Computed values

| Formula | Space group | Theory | Result | experimental value |
|---|---|---|---|---|
| tetragonal AlCo2Gd2As | No. 99 | PET-OMat-S (machine-learned potential) | C44 32.87 GPa | - |
| tetragonal NiMn2Fe | No. 123 | MACE-MPA-0 (machine-learned potential) | C44 142.2 GPa; isotropic Poisson ratio (VRH) 0.166; longitudinal sound speed in the polycrystalline material 5.406 km/s; transverse wave speed c_T in a polycrystalline solid 3.422 km/s; θ_D from the mean sound velocity 498.6 K | - |
| CaTa2O6 | P42/mnm | SevenNet-0 (machine-learned potential) | C44 47.23 GPa; isotropic Poisson ratio (VRH) 0.320; longitudinal sound speed in the polycrystalline material 6.117 km/s; transverse wave speed c_T in a polycrystalline solid 3.149 km/s; θ_D from the mean sound velocity 447.0 K | - |
| tetragonal LuSiGeNbO8 | No. 119 | DFT (LDA) | C44 94.21 GPa; isotropic Poisson ratio (VRH) 0.312; longitudinal sound speed in the polycrystalline material 7.495 km/s; transverse wave speed c_T in a polycrystalline solid 3.919 km/s; θ_D from the mean sound velocity 587.9 K | - |
| alpha-Ti | - | spline MEAM (force field) | C44 54.99 GPa; isotropic Poisson ratio (VRH) 0.314; longitudinal sound speed in the polycrystalline material 6.224 km/s; transverse wave speed c_T in a polycrystalline solid 3.241 km/s; θ_D from the mean sound velocity 416.6 K | C44 46.27 GPa (hcp, single crystal, 298 K), Poisson's ratio 0.34 (hcp), longitudinal speed of sound 6.07 km/s (polycrystal, 295 K), transverse speed of sound 3182 m/s (293 K), Debye temperature 420 K (compiled low-temperature limit) |
| tetragonal Mo2CuCo | No. 123 | SevenNet-0 (machine-learned potential) | C44 84.14 GPa; isotropic Poisson ratio (VRH) 0.436; longitudinal sound speed in the polycrystalline material 6.006 km/s; transverse wave speed c_T in a polycrystalline solid 2.019 km/s; θ_D from the mean sound velocity 289.9 K | - |
| CuPt-ordered In2PAs | - | DFT (LDA) | C44 26.79 GPa; isotropic Poisson ratio (VRH) 0.294; empirically estimated Vickers hardness 4.612 GPa; longitudinal sound speed in the polycrystalline material 4.458 km/s; transverse wave speed c_T in a polycrystalline solid 2.408 km/s; θ_D from the mean sound velocity 268.6 K | - |
| TiSiO4 | I41md | MACE-MPA-0+D3(BJ) (machine-learned potential) | C44 163.5 GPa; isotropic Poisson ratio (VRH) 0.266; longitudinal sound speed in the polycrystalline material 10.29 km/s; transverse wave speed c_T in a polycrystalline solid 5.814 km/s; θ_D from the mean sound velocity 920.4 K | - |
| tetragonal Nb2SrCaO6 | No. 123 | DFT-PBEsol | C44 46.79 GPa; isotropic Poisson ratio (VRH) 0.321; longitudinal sound speed in the polycrystalline material 7.445 km/s; transverse wave speed c_T in a polycrystalline solid 3.824 km/s; θ_D from the mean sound velocity 545.1 K | - |
| PbB2SiO6 | R-3 | SevenNet-0 (machine-learned potential) | C44 34.82 GPa; isotropic Poisson ratio (VRH) 0.311; longitudinal sound speed in the polycrystalline material 6.044 km/s; transverse wave speed c_T in a polycrystalline solid 3.165 km/s; θ_D from the mean sound velocity 477.9 K | - |
| ZnRuAs2 | R3m | MACE-MPA-0 (machine-learned potential) | C44 9.14 GPa; isotropic Poisson ratio (VRH) 0.446; longitudinal sound speed in the polycrystalline material 3.499 km/s; transverse wave speed c_T in a polycrystalline solid 1.095 km/s; θ_D from the mean sound velocity 132.5 K | - |
| δ-HfN | - | DFT (LDA) | C44 128.1 GPa; isotropic Poisson ratio (VRH) 0.260; longitudinal sound speed in the polycrystalline material 6.178 km/s; transverse wave speed c_T in a polycrystalline solid 3.521 km/s; θ_D from the mean sound velocity 521.6 K | C44 150 GPa (rock salt), Poisson's ratio 0.28 (sound velocity), Debye temperature 421 K (calorimetric) |
| rhombohedral CdGeN2 | No. 160 | MACE-MPA-0 (machine-learned potential) | C44 31.01 GPa; isotropic Poisson ratio (VRH) 0.350; longitudinal sound speed in the polycrystalline material 5.163 km/s; transverse wave speed c_T in a polycrystalline solid 2.480 km/s; θ_D from the mean sound velocity 343.6 K | - |
| BaSr2Ru3O9 | P4/mmm | MACE-MPA-0 (machine-learned potential) | C44 66.16 GPa; isotropic Poisson ratio (VRH) 0.343; longitudinal sound speed in the polycrystalline material 6.123 km/s; transverse wave speed c_T in a polycrystalline solid 2.997 km/s; θ_D from the mean sound velocity 427.6 K | - |
| trigonal GaInSb2 | No. 156 | PET-OMat-S (machine-learned potential) | C44 17.78 GPa; isotropic Poisson ratio (VRH) 0.273; empirically estimated Vickers hardness 3.164 GPa; longitudinal sound speed in the polycrystalline material 3.550 km/s; transverse wave speed c_T in a polycrystalline solid 1.983 km/s; θ_D from the mean sound velocity 204.2 K | - |
| cubic Rh | No. 225 | PW91 | C44 176.6 GPa | C44 184 GPa (fcc, 300 K) |